{"compound": "2H β-CuCNS", "method": "CHGNet 0.3.0+D3(BJ) (machine-learned potential)", "volume [Å³ per atom]": 16.6, "experimental value": "CuCNS (Pbca): volume 16.53 Å³/atom (diffraction)"}
{"compound": "cubic Pd₃Sb", "space_group": "Pm-3m", "method": "HSE06", "calculated Eg [eV]": 0.00}
{"compound": "cubic IrTi₇", "space_group": "Fm-3m", "method": "LDA (VWN)", "density of states N(E) averaged over approximately EF ± 0.2 eV [states/eV per atom]": 1.837}
{"compound": "HgI", "space_group": "I4/mmm", "system": "at 0.5 GPa", "method": "HSE06+D3", "calculated minimum vertical band gap [eV]": 2.671, "directional harmonic mean hole mass ⟨1/mh*⟩⁻¹ [m_e]": 0.569}
{"compound": "tetragonal MnFeHfSi₂", "space_group": "I-4m2", "method": "LDA", "lowest q = 0 optical phonon frequency ν_opt (minus sign if imaginary) [cm^-1]": 136.7}
{"compound": "monoclinic In₂Ga₂ZnCuO₈", "space_group": "Pm", "system": "-2% axial strain in the [010] direction", "method": "r2SCAN", "largest O–ligand distance in the first coordination shell [angstrom]": 2.217, "mean transverse strain ε_trans [%]": 0.763}
{"compound": "fluorite-type SiO2", "space_group": "Fm-3m", "method": "ωB97X", "remark": "doubtful: it includes the strain energy of another functional's geometry", "energy relative to the Pa-3 phase [meV atom⁻¹]": 830.6}
{"compound": "hexagonal V₅Ge", "space_group": "P-62m", "method": "MACE-MPA-0 (machine-learned potential)", "lowest q = 0 optical phonon frequency ν_opt (minus sign if imaginary) [cm^-1]": -68.87}
{"compound": "orthorhombic Fe₄CoNi₃", "space_group": "Fmm2", "method": "PBEsol", "remark": "not the ground state", "density ρ [g cm⁻³]": 9.070, "mean distance to the closest neighbouring atom [angstrom]": 2.450, "a-axis length [angstrom]": 4.907, "b-axis lattice constant [angstrom]": 8.031, "c-axis length [angstrom]": 8.519, "⟨dNN⟩ (Fe site, 12-fold coordination) [angstrom]": 2.457}
{"compound": "beta-Ti₃Au", "space_group": "Pm-3n", "method": "HSE06", "calculated Eg [eV]": 0.00, "experimental value": "band gap 0 eV (A15, a metal, no gap)"}
{"compound": "monoclinic Ag₂Cu₃Al₅", "space_group": "Cm", "method": "r2SCAN", "volume [Å³ per atom]": 15.2}
{"compound": "tetragonal Mn₂Fe₃Pt₅", "space_group": "P4/mmm", "system": "at the lattice parameters of Mn₂Fe₃Ni₅", "method": "PBEsol", "remark": "doubtful", "B0 [GPa]": 527}
{"compound": "CaWS4", "space_group": "I41/a", "method": "r2SCAN", "density ρ [g cm⁻³]": 3.987, "mean distance to the closest neighbouring atom [angstrom]": 2.326, "a-axis length [angstrom]": 6.231, "c-axis length [angstrom]": 15.11, "first-shell ⟨d⟩ at the S site [angstrom]": 2.199}
{"compound": "tetragonal Fe₆CoAl", "space_group": "P4/mmm", "method": "SevenNet-l3i5 (machine-learned potential)", "stiffness matrix element C44 [GPa]": 144.3, "Poisson's ratio (Hill)": 0.355, "longitudinal sound speed in the polycrystalline material [km s⁻¹]": 6.398, "speed of sound (shear waves, polycrystal) [km s⁻¹]": 3.029, "Debye temperature from elastic constants [K]": 449.2}
{"compound": "monoclinic SrLi₂Y₃S₆", "space_group": "C2/m", "method": "PBEsol", "volume [Å³ per atom]": 21.2}
{"compound": "hcp Co", "space_group": "P6₃/mmc", "system": "AFM ↑↓↑↓", "method": "r2SCAN", "density of states N(E) averaged over approximately EF ± 0.4 eV [states/eV per atom]": 1.117, "largest on-site spin moment [Bohr magnetons]": 1.730, "experimental value": "Co (P63/mmc): ordered moment 1.71 μB (powder, for Co)"}
{"compound": "monoclinic LaAlSe₂", "space_group": "Cm", "system": "1.5 GPa", "method": "PBEsol", "volume [Å³ per atom]": 23.4}
{"compound": "monoclinic Ge₄SeTe₃", "space_group": "Cm", "system": "-3.6% biaxial strain in (001), no Poisson relaxation", "method": "HSE06", "calculated Eg [eV]": 0.46}
{"compound": "tetragonal Cd₂SSe", "space_group": "P4/mmm", "method": "LDA", "volume [Å³ per atom]": 20.7}
{"compound": "monoclinic Ag₄SnSiS₂Te₄", "space_group": "Cm", "system": "+1.2% axial strain in the [010] direction", "method": "r2SCAN", "volume [Å³ per atom]": 28.5}
{"compound": "trigonal Pt₂In₃", "space_group": "P-3m1", "system": "-1.5% axial strain in the [0001] direction", "method": "HSE06", "density of states N(E) averaged over approximately EF ± 0.2 eV [states/eV per atom]": 0.197}
{"compound": "monoclinic Ba₂MnB₂O₆", "space_group": "C2/m", "system": "FM spin arrangement", "method": "SCAN", "magnetization M [μB per atom]": 0.45}
{"compound": "tetragonal W₂Co₃Al₃", "space_group": "P4mm", "method": "PBEsol", "volume [Å³ per atom]": 12.9}
{"compound": "tetragonal Ni₂Si₃", "space_group": "P-4c2", "method": "PBEsol", "calculated Eg [eV]": 0.00}
{"compound": "Ge", "space_group": "P43212", "system": "-1.5% biaxial strain in the (100) plane", "method": "GFN1-xTB (tight binding)", "volume [Å³ per atom]": 21.9, "experimental value": "unstrained Ge (P43212): volume 20.45 Å³/atom (diffraction)"}
{"compound": "orthorhombic Rb₂SiAsP", "space_group": "Ima2", "system": "at the lattice parameters of K₂SiAsP", "method": "r2SCAN", "directional harmonic mean hole mass ⟨1/mh*⟩⁻¹ [m_e]": 0.736}
{"compound": "Ta4Mo3W", "space_group": "P4/mmm", "method": "PET-OMAD-S (machine-learned potential)", "heat of formation [eV/atom]": -0.15}
{"compound": "Mn2Co3In", "space_group": "P-3m1", "method": "LDA", "magnetization M [μB per atom]": 1.34}
{"compound": "monoclinic Sr₂Ni₂As₂N", "space_group": "C2/m", "system": "-1% axial strain in the [001] direction", "method": "HSE06", "density of states N(E) averaged over approximately EF ± 0.2 eV [states/eV per atom]": 0.409}
{"compound": "monoclinic C₆Cl₂As₂S₄", "space_group": "P2₁/c", "method": "HSE06+D3(BJ)", "calculated Eg [eV]": 0.00}
{"compound": "tetragonal Pb₄SnSTe₄", "space_group": "I4mm", "method": "r2SCAN", "directional harmonic mean hole mass ⟨1/mh*⟩⁻¹ [m_e]": 0.210}
{"compound": "monoclinic Ge₆S₂SeTe₃", "space_group": "C2/m", "method": "r2SCAN", "remark": "doubtful: the gap is so narrow that the bands may be inverted", "CBM effective mass [m_e]": 0.04}